Calculated properties

GGA-PBEsol run on PdCu3 in I4/mmm finished: cell volume per atom = 12.2 A^3/atom [measured: PdCu3 (P4/mmm): volume 12.50 Å³/atom (diffraction)]